DFT results

In the lab, Nb (Im-3m) shows a volume of 18.56 Å³/atom (diffraction). Nb (space group Im-3m) was studied in DFT (PBE), where its volume equals 18 Å³ per atom. Lithium-site magnesium (site 4 of 5) in Li₅PCl₂ (space group P2/m) (1 in 20) was studied in DFT (PBE), where its lattice constant a equals 7.180 Å, its lattice constant b equals 4.228 Å, its lattice constant c equals 9.983 Å, its mean distance from the doped site to its 5 nearest neighbours equals 2.739 Å and its change in volume per atom equals 2.609 %. Within DFT (PBE), a neutral phosphorus-site vacancy in tungsten monophosphide (WP) (space group P6̄m2) (36-atom cell) is found to have a density of states within about 0.4 eV of the Fermi level of 0.482 states/eV per atom. Within DFT (r2SCAN), a sheet of TiPS3 (space group R-3) (3 layers) (remark: doubtful) is found to have a largest spin moment on one atom of 0.764 μB. Within rSCAN, a sheet of Hf₃SSe₅ (space group R3) (1 layer) is found to have a hole mass (harmonic mean over directions) of 0.209 m_e. Within DFT (PBEsol), the C40 tantalum disilicide (0001) surface (8.7 Å film) is found to have a density of states within about 0.2 eV of the Fermi level of 0.763 states/eV per atom. TiSiC2 (space group P3m1) was studied in HSE06+D3(BJ), where its calculated widest gap near the Fermi level equals 1.893 eV and its calculated gap between filled and empty levels equals 1.893 eV. Within DFT (r2SCAN), arsenic-site germanium (site 1 of 5) in In₆As₅Sb (space group P3m1) (1 in 15) is found to have a calculated gap between filled and empty levels of 0.000 eV. Within HSE03, CuAgCl₂ (space group P4̄m2) is found to have a calculated band gap of 1.8 eV. The (11-20) surface of HgZnTe2 (space group R3m) (11.1 Å film) was studied in PBEsol+D3 (remark: doubtful: it includes the strain energy of another functional's geometry), where its surface energy equals 0.4 J/m². GeSi8C3 (space group P3m1) was studied in DFT (PBEsol), where its lattice constant a equals 3.389 Å and its lattice constant c equals 17.79 Å. Within PBE+D3(BJ), the (010) surface of Li2GaAlO4 (space group C2/m) (4.3 Å film) (remark: doubtful: it includes the strain energy of another functional's geometry) is found to have a surface energy of 2.2 J/m².